DFT results

Calculations on Co7Fe in Fm-3m (ε_biax = +2% in the (001) plane) with CHGNet 0.3.0 (machine-learned potential) yield a strain energy of 2.166 meV per atom and a half-trace of the in-plane stress tensor (compression negative) of 1.627 GPa.
With rMS-RPBEl, we obtain for Co2Ir12Ni in I4/m (ε_biax = +1.6% in the (001) plane) a calculated band-gap energy of 0.00 eV.
With DFT-LDA, we obtain for SSb in P-3m1 (ε_biax = +0.5% in the (0001) plane) a strain energy of 0.366 meV per atom and a half-trace of the in-plane stress tensor (compression negative) of 0.498 GPa.
Calculations on ZnSiO3 (zinc metasilicate) in R-3c with rigid-ion Morse (force field) (remark: without LO-TO splitting) yield a highest phonon wavenumber at q = 0 (without LO–TO splitting) of 948 cm-1.
Calculations on MnSn2Te4 in R-3m (at the lattice parameters of Ge2MnTe4) with v2-sregTM yield a net spin moment of 0.54 Bohr magnetons per atom.
Calculations on BrI in Cmcm (ε_biax = -1% in the (001) plane) with DFT-LDA yield a calculated band-gap energy of 1.16 eV.
With r2SCAN meta-GGA, we obtain for Sb2Te3 (antimony tritelluride) in Fdd2 (remark: doubtful: it includes the strain energy of another functional's geometry) a formation energy of -0.02 eV atom⁻¹. In the lab, Sb2Te3 (rhombohedral, R-3m) shows a formation enthalpy of -56.5 kJ/mol (298 K).
Calculations on D024 TiPt3 in P63/mmc (-1% biaxial strain in the (0001) plane) with DFT (PBEsol) yield a volume of 14.6 Å³/atom. Measurements on unstrained TiPt3 (P-3m1) find a volume of 14.61 Å³/atom (diffraction).
Calculations on BCaNPd in P4/nmm (ε_biax = +1% in the (110) plane) with DFT (PBEsol) yield a volume of 13.4 Å³/atom.
With DFT (PBEsol), we obtain for Fe2IrCo2NiGa2 in P-4m2 a net spin moment of 1.06 Bohr magnetons per atom.
Calculations on BaSnS3 in Pm-3m (at 12 GPa) with SevenNet-0 (machine-learned potential) yield a Voigt–Reuss–Hill shear modulus of 45.26 GPa, a polycrystalline Young's modulus (Hill) of 120.0 GPa, a C11 of 225.7 GPa, a C12 of 59.98 GPa, a C44 of 29.47 GPa and a νH of 0.326.
With PET-OMAD-S (machine-learned potential), we obtain for NbTiIr6 in P-6m2 a volume of 14.4 Å³/atom.
With PET-OMat-S (machine-learned potential), we obtain for B4CrFeNb4 in P4/m a volume of 11.5 Å³/atom.
With MACE-MPA-0 (machine-learned potential), we obtain for Sr2PdLiAs2 in Pmmn a formation energy of -0.95 eV atom⁻¹.
Calculations on β-quartz-type aluminum orthophosphate (ε_biax = +2% in the (0001) plane) with r2SCAN meta-GGA yield a calculated Eg (direct) of 6.232 eV.
Calculations on Co3Ni7PdPt in Fmmm with DFT (PBEsol) yield a formation energy of 0.01 eV atom⁻¹.
Calculations on Co4IrTi in F-43m (+2.4% strain applied along the [001] axis) with r2SCAN meta-GGA (remark: doubtful) yield a net spin moment of 1.16 Bohr magnetons per atom.
With r²SCAN+rVV10, we obtain for Pt3S8Sn in C2/m (ε_biax = +1.2% in the (100) plane) a longest Pt–X distance (X = first-shell neighbor) of 2.410 Å and a strain along the (100) plane normal of -2.057 %.
Calculations on BaIn2O4 in I4/mmm (on the lattice of SrIn2O4) with r²SCAN+D3(BJ) yield a calculated Eg (direct) of 1.551 eV. In the lab, unstrained BaIn2O4 (monoclinic, P21/c) shows a band gap of 2.8 eV (powder, diffuse reflectance).
Calculations on AcBiCd2O6 in R3 (ε_biax = -2.4% in the (0001) plane) with r2SCAN meta-GGA (remark: doubtful) yield a hole eff. mass (directional harmonic avg.) of 3.017 m_e.
Calculations on HfAu2 in I4/mmm with SevenNet-l3i5 (machine-learned potential) yield a volume of 18.8 Å³/atom.
Calculations on Co5Al6 in Immm with r2SCAN meta-GGA yield a formation energy of -0.48 eV atom⁻¹.
Calculations on YSc2InAs in P4/mmm with mBEEF yield a volume of 26.9 Å³/atom.
With DFT-LDA, we obtain for ReS2Se2W in Pm (remark: doubtful: it includes the strain energy of another functional's geometry) a formation energy of -0.61 eV atom⁻¹.